SiC [Ama2] | DFT (PBEsol) | V/N: 11.1 Å³/atom; vs measured: SiC (R3m): volume = 10.33 Å³/atom (diffraction)
Mo$_2$WCr$_3$N$_6$ [#8], ε_[010] = -3%, uniaxial | DFT (PBEsol) | V/N: 8.8 Å³/atom
MoW$_2$O$_9$ [#65] | PW91 | V/N: 15.3 Å³/atom
NbBiPb$_2$O$_6$ [#123] | DFT (PBE) | V/N: 15.6 Å³/atom
BiPb$_2$AlO$_6$ [#225] | SevenNet-l3i5 (machine-learned potential) | V/N: 13.3 Å³/atom
Ga$_2$SbCl [#166] | DFT (PBE) | V/N: 26.4 Å³/atom
VTi$_2$TaSi$_4$ [#25], at 12 GPa | DFT (PBEsol) | V/N: 13.3 Å³/atom
fluorite-type titanium dihydride, ε_[111] = -2.4%, uniaxial | DFT-LDA | V/N: 6.8 Å³/atom; vs measured: unstrained TiH2 (Fm-3m): volume = 7.42 Å³/atom (diffraction)
CdPbTe$_2$ [#12], (001) in-plane biaxial strain of -1.5% | MACE-MPA-0 (machine-learned potential) | V/N: 31.4 Å³/atom
ordered Cd$_{0.5}$Zn$_{0.5}$SnO$_3$ [#146], (10-10) in-plane biaxial strain of -1.5% | DFT (PBEsol) | V/N: 12.0 Å³/atom
PtSrAs [#194], ε_[1-100] = -3.6%, uniaxial | WC | V/N: 23.2 Å³/atom
Mn7Co [Im-3m] | PET-OMat-S (machine-learned potential) | V/N: 11.4 Å³/atom
Au3In2 [P-3m1], +1% biaxial strain in the (0001) plane | MACE-MPA-0 (machine-learned potential) | V/N: 22.3 Å³/atom
Ti3WSi8 [Amm2], +1% uniaxial strain along [100] | PET-OMAD-S (machine-learned potential) | V/N: 13.9 Å³/atom
Bi$_2$HfSrSb$_4$ [#123], at 3 GPa | MACE-MPA-0 (machine-learned potential) | V/N: 26.8 Å³/atom
Zn$_2$PH [#187] | SevenNet-l3i5 (machine-learned potential) | V/N: 16.7 Å³/atom